How well do first-principles methods describe C12H8O4 (P-1)?

### Volume
| source | value | notes |
|---|---|---|
| r2SCAN+rVV10 | 10.47 Å³/atom | calculated |
| experiment | 11.15 Å³/atom | diffraction |